Simulation summary

At the optB86b-vdW level, NaCl-type YbAs shows an atomic volume of 23.7 Å3/atom. Experiment gives YbAs (Fm-3m) a volume of 23.12 Å³/atom (diffraction).

At the HSEsol level, LaIn3 in Pm-3m, No. 221 shows a formation energy from the elements of -0.61 eV per atom. In experiments on it, the formation enthalpy is -49.94 kcal/mol, or -0.5414 eV/atom (AuCu3 type, 298 K, DTA).

At the MS2 level, NaCrSi2O6 in C2/c shows a compression modulus of 131 GPa. As measured, it has a bulk modulus of 127.5 GPa (single crystal, single-crystal X-ray P-V data to 9.28 GPa).

At the BLYP level, Na2ZnSn2S6 in Fdd2, No. 43 shows a lattice parameter along the a axis of 13.401 Å, a b of 24.831 Å and a c of 7.542 Å. Experimentally, it has a = 12.951, b = 23.58, c = 7.285 Å (293 K, diffraction, on the paper's own axes).

According to r²SCAN0, gamma-CuBr has a computed smallest direct band-gap energy Eg,dir of 3.15 eV. Experiment gives it a band gap of 2.98 eV (zincblende).

According to r²SCAN0, TiFe in Pm-3m has an atomic volume of 14.9 Å3/atom. Experiment gives it a volume of 13.18 Å³/atom (diffraction).

At the PBE+D3 level, Eu3S4 in I-43d shows a formation energy from the elements of -2.09 eV per atom.

At the HSE06+D3 level, TlInP2Se6 in P-1, No. 2 (remark: D3 may have made this false) shows a computed smallest direct band-gap energy Eg,dir of 2.33 eV.

At the HSE level, GdAg2 in I4/mmm, No. 139 shows a spin magnetic moment of Gd of 7.14 μ_B.

According to r²SCAN with independent particles and HSE06's gap, where absorption reaches 1 per μm, Mg2Pb in Fm-3m, No. 225 (on the r2SCAN structure) (remark: by direct transitions alone, 0.63 eV above the indirect gap) has a computed optical energy gap of 0.86 eV.

According to r²SCAN+D3, UAs2 in P4/nmm, No. 129 has a formation energy from the elements of -0.88 eV per atom. In experiments on it, the formation enthalpy is -251 kJ/mol (298 K).

According to HISS, cubic InP in F-43m, No. 216 (on the r2SCAN+rVV10 structure) has a computed Eg of 1.80 eV. When InP (F-43m) is measured, the band gap is 1.29 eV (298 K).

According to vdW-DF-cx, dioptase (CuSiO3·H2O) has an atomic volume of 10.0 Å3/atom. As measured, it has a volume of 9.92 Å³/atom (diffraction).

According to LAK, wurtzite MgTe in P63mc has a lattice parameter along the a axis of 4.616 Å and a c of 7.523 Å. When it is measured, a = 4.54, c = 7.39 Å (wurtzite, 298 K).

According to HSE, LaFe4Sb12 in Im-3 has a lattice parameter along the a axis of 9.257 Å. Measurements on it find a = 9.148 Å (polycrystal, powder X-ray diffraction).

According to HSE, chalcopyrite AgGaSe2 in I-42d has a computed smallest direct band-gap energy Eg,dir of 1.40 eV. In the lab, it shows a band gap of 1.83 eV (direct).

At the r²SCAN level, LaAl in Cmcm, No. 63 shows an atomic volume of 26.5 Å3/atom.

At the HSE level, A15 Cr3Si shows a computed Eg of 0.00 eV. Experiment gives it a band gap of 0 eV (A15, metallic, no gap).

According to r²SCAN+rVV10, RhSb3 in Im-3 has an atomic volume of 24.9 Å3/atom. In experiments on RhSb3 (Im-3), the volume is 24.59 Å³/atom (diffraction).

At the evGW0 level, ordered In0.5Al0.5P in I-42d, No. 122 (on the r2SCAN structure) shows a computed smallest direct band-gap energy Eg,dir of 2.64 eV. Measurements on In0.5Al0.5P (alloy, F-43m) find a smallest direct gap of 2.69 eV (film, 5 K).

According to CAM-B3LYP, Ba6SbB3S12 in P21/c, No. 14 (on the r2SCAN+rVV10 structure) has a computed smallest direct band-gap energy Eg,dir of 6.22 eV.

At the BLYP level, hexagonal Ni2P shows a lattice parameter along the a axis of 5.975 Å and a c of 3.471 Å. When Ni2P (P-62m) is measured, a = 5.864, c = 3.385 Å (hP9).

According to B3LYP, orthorhombic FeSe2 has a TD of 446 K. In experiments on it, the Debye temperature is 366 K (calorimetric, near 0 K, from T^3 law).

At the GGA-PBEsol level, marcasite-type CrSb2 shows a spin magnetic moment of Cr of 2.42 μ_B. Measurements on it find an ordered moment of 1.94 μB (marcasite/loellingite type, for Cr, 4 K, neutron diffraction).